First-principles data

## Ag3NbO4 in I-42m
MS1 results
volume: 16.6 Å³ per atom

## Nb₂WIrO₈ in Imm2, #44
r²SCAN results
volume: 11.5 Å³ per atom

## MgPbZn₄Te₆ in P3m1, #156
PET-OMat-S+D3(BJ) (machine-learned potential) results
volume: 31.5 Å³ per atom

## La2Bi2O4I3Br in I4mm
optB88-vdW results
volume: 25.4 Å³ per atom

## HfCuSi in Pnma, #62
r²SCAN results
volume: 14.9 Å³ per atom

## Pb₃MgSe₄ in R-3m, #166, ε_[1-100] = +0.75%, uniaxial
r²SCAN results
volume: 27.3 Å³ per atom

## RbMg4Sb3 in P4/mmm
r²SCAN results
volume: 31.3 Å³ per atom

## CO₂ in Fm-3m, #225
rVV10 results
volume: 7.9 Å³ per atom
expt.: CO2 (Pa-3): volume 14.82 Å³/atom (150 K, diffraction)

## SrCaNb2O6 in Pmn21, +0.75% uniaxial strain along [010]
PET-OMat-S (machine-learned potential) results
volume: 13.2 Å³ per atom

## Hf2Pb2C in R-3m
rMS-RPBEl results
volume: 21.1 Å³ per atom

## Ca3Sc3Sn2TaO14 in P321
r²SCAN results
volume: 14.1 Å³ per atom

## C₆H₈O₂ in C2/c, #15
r2SCAN+D3(BJ) results
remark: doubtful: two programs disagree under rVV10
volume: 8.7 Å³ per atom
expt.: volume 9.31 Å³/atom (150 K, diffraction)

## Sc₄YN₅ in I4/m, #87
MACE-MPA-0 (machine-learned potential) results
volume: 12.2 Å³ per atom

## CuAlSe₂ in Pmn2₁, #31
r²SCAN results
volume: 21.9 Å³ per atom
expt.: CuAlSe2 (I-42d): volume 21.54 Å³/atom (diffraction)

## Y₃C in R-3m, #166
r²SCAN results
volume: 25.8 Å³ per atom

## MgScAu₄Zn₂ in R3m, #160, R3m configuration, 50% heteroatomic pairs
MACE-MPA-0 (machine-learned potential) results
volume: 17.5 Å³ per atom

## TiNb3Co8Al4 in Pm-3m
GGA-PBEsol results
volume: 12.6 Å³ per atom

## BaBiO₃ in Pm-3m, #221, under an applied pressure of 1.5 GPa
r²SCAN results
volume: 16.6 Å³ per atom
expt.: BaBiO3 (C2/m) at ambient pressure: volume 16.35 Å³/atom (diffraction)

## VMo2S4 in C2/m, +2.4% uniaxial strain along [001]
SevenNet-l3i5 (machine-learned potential) results
volume: 16.4 Å³ per atom
expt.: unstrained VMo2S4 (C2/m): volume 16.03 Å³/atom (diffraction)

## TiMnV4Mo2 in Pmmn
SevenNet-l3i5 (machine-learned potential) results
volume: 14.0 Å³ per atom

## Co₃Al₄ in I4/mmm, #139, -0.75% isotropic strain within the (001) plane
rVV10 results
volume: 12.7 Å³ per atom

## In₃Al₂N₂As₃ in R3m, #160, +1.2% isotropic strain within the (0001) plane
GGA-PBEsol results
volume: 20.9 Å³ per atom

## RuZn2Cu4 in R3m
r²SCAN results
volume: 12.5 Å³ per atom

## CmPt₂ in Fd-3m, #227
HSE results
volume: 19.1 Å³ per atom

## PbO in Amm2, #38
DFT-LDA results
remark: doubtful: it relaxed to a cell whose proportions differ from the given one's by over 8%
volume: 21.3 Å³ per atom
expt.: PbO (P4/nmm): volume 19.63 Å³/atom (78 K, diffraction)

## InGa₃BAs₅ in R3m, #160, under an applied pressure of 6 GPa
mBEEF results
volume: 20.6 Å³ per atom

## SrLi2Cu in Cmcm
HSE results
volume: 25.1 Å³ per atom

## AuGeSb in F-43m, #216, ε_[110] = +1%, uniaxial
r2SCAN-L results
volume: 24.0 Å³ per atom

## In2O3 in Cmc21, +3% biaxial strain in the (001) plane
GGA-PBEsol results
volume: 20.0 Å³ per atom
expt.: unstrained In2O3 (R-3c): volume 12.61 Å³/atom (diffraction)

## Hf₂TaSe₆ in R-3, #148, -0.8% isotropic strain within the (0001) plane
r2SCAN+D3(BJ) results
volume: 23.6 Å³ per atom

## Rh in Fm-3m, #225
HSE results
volume: 13.5 Å³ per atom
expt.: volume 13.75 Å³/atom (diffraction)

## CaPdSn₂ in Cmcm, #63, under an applied pressure of 4 GPa
GGA-PBEsol results
volume: 21.5 Å³ per atom